Computed values

1. hexagonal intermetallic Fe$_6$AgNi [P$\bar{6}$m2, hexagonal]: vdW-DF-C09 net spin moment 1.34 μB per atom
2. hexagonal intermetallic Mn$_6$GaBi [P$\bar{6}$m2, hexagonal]: PBE net spin moment 1.37 μB per atom
3. rhombohedral intermetallic CoNi [R$\bar{3}$m, rhombohedral]: PBEsol net spin moment 1.11 μB per atom [lab value: Co0.5Ni0.5 (alloy, Fm-3m): saturation moment per atom = 1.14 μB]
4. hexagonal intermetallic PdNi [P$\bar{6}$m2, hexagonal], +1.5% (10$\bar{1}$0) biaxial strain: LDA net spin moment 0.52 μB per atom
5. MnCoF4 [Cmmm], -1.6% uniaxial strain along [100]: PBEsol net spin moment 0.33 μB per atom
6. AgMn6VO12 [R-3]: r2SCAN net spin moment 1.20 μB per atom
7. hexagonal CrMoN$_2$ (chromium molybdenum nitride) [P$\bar{6}$m2, hexagonal]: LDA (remark: not the ground state) net spin moment 0.21 μB per atom
8. MnBi2S4, sheet: PBEsol net spin moment 0.71 μB per atom
9. trigonal InVTe$_3$ (indium vanadium telluride) [P3m1, trigonal], ε$_{biax}$ = +2% in the (0001) plane, all other strains zero: LDA net spin moment 0.40 μB per atom
10. tetragonal K$_2$NiO$_2$ (potassium nickel oxide) [I4/mmm, tetragonal]: PBE net spin moment 0.40 μB per atom
11. LaCrO3 [R-3c]: HSE06 net spin moment 0.00 μB per atom
12. cubic Co$_3$InN (cobalt indium nitride) [Pm$\bar{3}$m, cubic], FM ordering: LDA net spin moment 0.46 μB per atom
13. orthorhombic intermetallic Fe$_3$PtNi$_8$ [Pmmm, orthorhombic]: PBE net spin moment 1.15 μB per atom
14. Fe [Fm-3m], +4.5% biaxial strain in the (110) plane, other dimensions held: PBE net spin moment 2.15 μB per atom [lab value: unstrained Fe (Im-3m): saturation moment per atom = 2.22 μB (magnetization)]
15. monoclinic Ti$_3$Cr$_2$N$_5$ (titanium chromium nitride) [C2/m, monoclinic], ε$_{biax}$ = +1.6% in the (010) plane, all other strains zero: PBE net spin moment 0.43 μB per atom
16. La2CrGa10 [I4/mmm]: PBE net spin moment 0.20 μB per atom
17. tetragonal Li$_2$Fe$_2$PAs [P4mm, tetragonal], AFM, alternating (001) planes: PBEsol net spin moment 0.00 μB per atom
18. tetragonal Sr$_2$ZrRuO$_6$ (strontium zirconium ruthenium oxide) [I4/m, tetragonal], +2.4% strain along [001], no Poisson relaxation: optB88-vdW net spin moment 0.20 μB per atom
19. hexagonal yttrium orthoferrite [P6$_3$/mmc, hexagonal], +1.5% (0001) biaxial strain: LDA (remark: not the ground state) net spin moment 0.65 μB per atom
20. hexagonal VCo$_6$Ge$_3$Si$_3$ [P6mm, hexagonal]: PBEsol net spin moment 0.06 μB per atom
21. Ru2PtAgAl2 [P4mm], on the lattice of Ru2PtCuAl2: PBE net spin moment 0.25 μB per atom
22. MgNiB3O7 [Cmme]: PBE+U net spin moment 0.08 μB per atom
23. cubic TaFeSb (tantalum iron antimonide) [F$\bar{4}$3m, cubic], lattice parameters set to VFeSb values: PBE net spin moment 0.00 μB per atom
24. cubic iron monosilicide [F$\bar{4}$3m, cubic]: PBEsol net spin moment 0.50 μB per atom [lab value: FeSi (phase not stated): saturation moment per atom = 0.1 μB (5 K, disordered alloy, per Fe atom, magnetisation measurements)]